## monoclinic Mg3S2Se (Cc, monoclinic)
r²SCAN results
cell volume per atom: 23.7 A^3/atom

## Sc2BiO (P4/nmm)
r²SCAN, with independent particles results
extinction coefficient κ of the film at a wavelength of 193 nm: 1.91
film refractive index at 193 nm: 1.29

## triclinic CaO7Ti2Zr (P-1, triclinic)
r²SCAN+rVV10 results
cell volume per atom: 11.4 A^3/atom

## ZrTiInN (P-3m1)
Boltzmann equation in r²SCAN results
wave-like tunneling fraction of the lattice thermal conductivity at 300 K from the Boltzmann transport equation with r2SCAN: 1.00 %
mean phonon Γ/ω at 300 K (r2SCAN BTE): 0.60 %

## cubic Cu6Se8SnW (F-43m, cubic)
r²SCAN results
B0: 53 GPa

## MgNiGe (Pnma)
r²SCAN+rVV10 results
B0: 110 GPa

## orthorhombic N3TaZn2 (Cmc21, orthorhombic)
ensemble Monte Carlo (on r²SCAN's valleys corrected by HSE06) results
electron drift velocity at 300 kV/cm: 1.18 10⁷ cm/s

## CrVO4-type gallium phosphate (Cmcm, orthorhombic)
r²SCAN+U results
rigidity modulus: 83 GPa
E: 203 GPa

## Sc8TiN6 (R-3), (0001) surface
r²SCAN results
electron work function: 4.53 eV

## Sc3AsTe3 (I4132), (310) surface
r²SCAN results
surface energy σ: 0.49 J/m²

## orthorhombic FeRu2Ta3 (Cmmm, orthorhombic)
r²SCAN results
computed electronic band gap: 0.00 eV

## orthorhombic Ca3Ga2Sn2 (Immm, orthorhombic)
r²SCAN results
B0: 46 GPa

## trigonal BaCoO6Te (P312, trigonal)
r²SCAN results
enthalpy of formation: -1.71 eV/atom

## Hf2NiAl3 (R-3m), (02-21) surface
r²SCAN results
electron work function: 4.06 eV

## hexagonal Cu17Sc2 (P63/mmc, hexagonal)
r²SCAN results
total magnetic moment per atom: 0.00 Bohr magnetons per atom

## tetragonal BeSe2Zn (I-42d, tetragonal)
HSE06 results
computed electronic band gap: 3.61 eV

## orthorhombic As3RbSn3 (Pnma, orthorhombic)
r²SCAN results
enthalpy of formation: -0.32 eV/atom

## GeAsSe (Pnna), start: r²SCAN
G₀W₀@r²SCAN results
minimum over k of Ec(k) − Ev(k) in r2SCAN-based G0W0: 2.33 eV
offset of the smallest direct gap above the band gap in G0W0 starting from r2SCAN: 0.08 eV

## tetragonal Cu3La4O4S4 (I-42m, tetragonal)
r²SCAN results
enthalpy of formation: -2.40 eV/atom

## orthorhombic Sc3Th5 (Cmmm, orthorhombic)
r²SCAN results
cell volume per atom: 29.7 A^3/atom

## Hg2ZnTe3 (Imm2), temperature: 300, grain: 50
r²SCAN results
r2SCAN-BTE phonon thermal conductivity at 300 K, maximised over all directions: 1.06 W/m·K
average LTC at 300 K excluding isotope scattering, from r2SCAN Boltzmann transport calculations: 0.93 W/m·K
four-phonon contribution to the total scattering rate of heat-carrying phonons at 300 K (BTE, r2SCAN): 31.5 %
κ-weighted median phonon MFP (r2SCAN, BTE, 300 K): 46.1 nm
lattice thermal conductivity κa at 300 K from r2SCAN BTE calculations: 1.06 W/m·K
lattice contribution to the thermal conductivity along b at 300 K (Boltzmann transport, r2SCAN meta-GGA): 0.80 W/m·K

## cubic AuPd7 (Fm-3m, cubic)
r²SCAN results
rigidity modulus: 54 GPa
E: 146 GPa

## hexagonal BaAl2O4 (barium aluminate) (P6322, hexagonal)
r²SCAN+rVV10 results
cell volume per atom: 14.7 A^3/atom
experimental value: volume 14.88 Å³/atom (diffraction)

## Zr6C2N (C2/m), (001) surface
r²SCAN results
electron work function: 4.45 eV